Calculated properties

1. CaSc2B2O7 [R32], at 2 GPa: EV93 mean electronic dielectric constant ε_∞ 2.764, isotropically averaged refractive index n(λ → ∞) 1.663, signed birefringence (n_ε − n_ω) 0.014
2. Nb₂CuSb₃ [P4̄m2], +0.75% axial strain in the [001] direction: PET-MAD-S 1.6 (machine-learned potential) (remark: without LO-TO splitting) highest phonon wavenumber at q = 0 (without LO–TO splitting) 208 1/cm
3. ordered Ge₀.₁₂₅Si₀.₈₇₅ [Cmm2]: r2SCAN ρ 2.595 g/cm3, average distance from each atom to its closest neighbor 2.352 Å, unit cell dimension a 3.859 Å, b 9.422 Å, c 9.475 Å, mean distance between the germanium site and the 4 closest atoms 2.402 Å
4. Zn₂CuAs₂O₈ [P1̄]: r²SCAN+rVV10 largest atomic spin magnetic moment 0.696 Bohr magnetons
5. rock-salt TiN, biaxially strained by -1% in the (111) plane: GFN1-xTB (tight binding) atomic volume 9.1 Å^3/atom; vs experiment: unstrained TiN (Fm-3m): volume 9.49 Å³/atom (diffraction)
6. Sr₂N₂Cl [C2/c]: HSE06 DOS within ~0.2 eV of E_F 0.131 states/eV per atom, Voigt–Reuss–Hill shear modulus 26.94 GPa, Young's modulus (Voigt–Reuss–Hill average) 67.56 GPa, VRH Poisson's ratio 0.254, polycrystalline longitudinal sound velocity 4.541 km s⁻¹, transverse acoustic velocity v_T in polycrystalline form 2.608 km s⁻¹
7. Cd₃PCl₃ [Pm]: HSE06 heat of formation -0.86 eV per atom
8. ordered AlP₀.₂As₀.₂Sb₀.₆ [Imm2], at a pressure of 1 GPa: HSE06 atomic volume 25.7 Å^3/atom
9. Ni₂TiSi₂ [P4/mbm]: LDA net spin moment 0.00 μ_B/atom
10. hexagonal close-packed Al, strained +1.2% in shear between [11̄00] and [0001]: r2SCAN DOS within ~0.2 eV of E_F 0.385 states/eV per atom, average Fermi velocity 15.24 10⁵ m/s, strain-induced change in total energy 0.488 meV/atom, shear stress σ_s 0.559 GPa
11. LaSi2TaO8 [I-4]: r²SCAN+rVV10 heat of formation -3.15 eV per atom
12. Mn6InGaC2 [Fm-3m], +2% uniaxial strain along [001], other dimensions held: r2SCAN average distance from each atom to its closest neighbor 2.187 Å, shortest C–neighbor distance in the first coordination shell 2.012 Å, longest C–neighbour distance in the first coordination sphere 2.053 Å
13. ZrBaSi₂O₇ [C2]: r2SCAN static dielectric constant 13.3
14. wurtzite AlN [P63mc], -0.75% biaxial strain in the (11-20) plane: HSE06 calculated VBM–CBM gap 5.68 eV; vs experiment: unstrained AlN (wurtzite, P63mc): band gap 6.02 eV (298 K)
15. ordered Mg₀.₅Cd₀.₅Se₀.₅Te₀.₅ [R3m]: PBEsol CBM effective mass 0.12 m0
16. Al₂Fe₇ [P3̄m1], at a pressure of 6 GPa: r2SCAN atomic volume 11.6 Å^3/atom
17. hcp Cd [P63/mmc], at 3 GPa: optB86b-vdW calculated VBM–CBM gap 0.00 eV; vs experiment: Cd (P63/mmc) at ambient pressure: band gap 0 eV (a metal, no gap)
18. CaAl2S4 [R-3m], +4.5% shear strain between [1-100] and [0001]: vdW-DF3-opt2 calculated VBM–CBM gap 1.55 eV; vs experiment: unstrained CaAl2S4 (Fddd): band gap 4.83 eV (single crystal, 13 K, optical absorption)
19. WNi3 [P63/mmc]: r2SCAN DOS within ~0.2 eV of E_F 0.895 states/eV per atom, ΔE relative to I4/mmm 50.07 meV/atom
20. CsHSe [P2₁/m]: EV93 calculated VBM–CBM gap 3.33 eV
21. Ti₂ZrSe₆ [R3̄]: HSE06+D3(BJ) heat of formation -1.36 eV per atom
22. Al₃Cr [I4/mmm]: r²SCAN-L net spin moment 0.00 μ_B/atom
23. Pt₃Ta [Pm3̄m]: HSE06 atomic volume 15.5 Å^3/atom; vs experiment: Pt3Ta (Pmmn): volume 15.39 Å³/atom (diffraction)
24. MgAg2SnTe4 [I-4], -1.2% uniaxial strain along [100]: HSE06 atomic volume 33.7 Å^3/atom